When C15 HfMo2 (+1% [110] uniaxial strain) is calculated with SevenNet-0 (machine-learned potential), the volume per atom is 18.2 Å^3/atom. Experiment gives unstrained HfMo2 (Fd-3m) a volume of 17.93 Å³/atom (diffraction).

When Ta5NbN6 (Cm) (+1% uniaxial strain along [100]) is calculated with r2SCAN meta-GGA, the volume per atom is 11.4 Å^3/atom.

We ran SevenNet-0 (machine-learned potential) on NaLaHfSnO6 (F-43m) and found that its volume per atom is 13.7 Å^3/atom.

When Ag3AsSe3 (R3c) is calculated with DFT (PBEsol), the volume per atom is 22.2 Å^3/atom. In experiments on it, the volume is 23.06 Å³/atom (diffraction).

We ran LAK on zinc-blende GaP (F-43m) and found that its volume per atom is 21.0 Å^3/atom. Experiment gives GaP (F-43m) a volume of 20.24 Å³/atom (diffraction).

When AsGa4Sb3 (P-43m) (+1% [001] uniaxial strain) is calculated with DFT-LDA, the volume per atom is 26.5 Å^3/atom.

When AlN3Sc2 (P-3m1) (at a pressure of 3 GPa) is calculated with DFT (PBEsol), the volume per atom is 10.1 Å^3/atom.

When CoMoSi (F-43m) ((001) in-plane biaxial strain of -1%) is calculated with PET-OMat-S (machine-learned potential), the volume per atom is 14.1 Å^3/atom.

We ran r2SCAN meta-GGA on SnGeO4 (I41/a) and found that its volume per atom is 10.3 Å^3/atom.

When Na2O (Pn-3m) is calculated with r2SCAN meta-GGA, the volume per atom is 20.7 Å^3/atom. Experimentally, Na2O (Fm-3m) has a volume of 14.25 Å³/atom (diffraction).

When GeN4Si2 (P2_1/m) ((100) in-plane biaxial strain of +1%) is calculated with GFN1-xTB (tight binding), the volume per atom is 12.0 Å^3/atom.

We ran DFT (PBE) on orthorhombic O4PV (Cmcm) (remark: not the ground state) and found that its volume per atom is 11.1 Å^3/atom. When it is measured, the volume is 10.65 Å³/atom (diffraction).

When 2H delafossite CuInO2 is calculated with PET-OMat-S (machine-learned potential), the volume per atom is 14.2 Å^3/atom. As measured, CuInO2 (R-3m) has a volume of 13.60 Å³/atom (diffraction).

When SiTi (Cmmm) ((100) in-plane biaxial strain of -2.4%) is calculated with DFT (PBE), the volume per atom is 14.4 Å^3/atom.

We ran PBEsol+D3 on I (Fmmm) and found that its volume per atom is 39.1 Å^3/atom. When I (Cmce) is measured, the volume is 42.63 Å³/atom (diffraction).

When Ga4Te2SeS (P3m1) (-2.4% uniaxial strain along [11-20]) is calculated with PBE+D3(BJ), the volume per atom is 26.1 Å^3/atom.